DFT results

SbNS2F6 [C2/m] by HSE06+D3 → computed lowest direct band-gap energy E_dir 3.637 eV
Hf5In2Sn [I4/mmm] by PBEsol → D(E) averaged from about 0.2 eV below to about 0.2 eV above E_F 0.779 states/eV per atom
TiPtGe2 [Pmc2_1] by PBEsol → D(E) averaged from about 0.2 eV below to about 0.2 eV above E_F 0.578 states/eV per atom
TaW4S9Te [R3m] by r²SCAN+D3(BJ) → E_f -0.91 eV/atom
wurtzite mercury selenide [P6_3mc] by SOGGA → volume per atom 28.7 Å3/atom; vs experimental value: HgSe (F-43m): volume 28.07 Å³/atom (diffraction)
C4H8N2O4 [C2/m], 6 GPa by r²SCAN+D3(BJ) → volume per atom 7.6 Å3/atom; vs experimental value: C4H8N2O4 (C2/m) at ambient pressure: volume 9.35 Å³/atom (diffraction)
Zr4SiN5 [R-3m], 4 GPa by PBEsol → D(E) averaged from about 0.2 eV below to about 0.2 eV above E_F 0.337 states/eV per atom
NaAc2FeO6 [Fm-3m] by HSE06 (remark: not the ground state; doubtful: it includes the strain energy of another functional's geometry) → E_f -2.41 eV/atom
CdZrSi2O7 [C2] by BEEF-vdW → m_e* 0.59 mₑ
BaMgCdGa2 [F222] by r2SCAN → crystal density 5.431 g/cm³, average nearest-neighbor distance ⟨d_NN⟩ 2.870 angstrom, cell length a 6.604 angstrom, b lattice parameter 11.55 angstrom, length of lattice vector c 19.89 angstrom, ⟨d_NN⟩ (Cd site, 4-fold coordination) 2.835 angstrom
TaIr3Al2 [P4/mmm] by SG4 → D(E) averaged from about 0.2 eV below to about 0.2 eV above E_F 0.269 states/eV per atom, Voigt–Reuss–Hill shear modulus 145.2 GPa, E_VRH 369.7 GPa, C11 476.4 GPa, C12 148.7 GPa, C13 192.6 GPa
SrCu2O3 [Pmmn], at 20 GPa by OFR2 → D(E) averaged from about 0.4 eV below to about 0.4 eV above E_F 0.287 states/eV per atom